PET-MAD-S 1.6 (machine-learned potential) run on hexagonal RhTe in P63/mmc finished: volume = 20.1 A^3/atom; vs observed: volume = 19.51 Å³/atom (diffraction)
PET-OMAD-S+D3(BJ) (machine-learned potential) run on hexagonal ordered MoS0.5Se1.5 in P-6m2 finished: volume = 18.0 A^3/atom
DFT-PBE run on tetragonal B2AsSb in P-4m2, (001) plane strained biaxially by +1% finished: volume = 16.3 A^3/atom
PET-OMat-S (machine-learned potential) run on Sc2FeAlO6 in R3 finished: volume = 10.7 A^3/atom
DFT-PBE run on tetragonal YHF2 in P4/mmm finished: volume = 20.1 A^3/atom
r2SCAN+D3(BJ) run on tetragonal Ca2TlTaO6 in P4/mmm finished: volume = 14.0 A^3/atom
PBE+D3(BJ) run on trigonal W2Mo2SSe7 in P3m1, (0001) plane strained biaxially by -1% finished: volume = 19.2 A^3/atom
GFN1-xTB (tight binding) run on trigonal Si6CGe5 in P3m1, (0001) plane strained biaxially by +0.8% finished: volume = 21.2 A^3/atom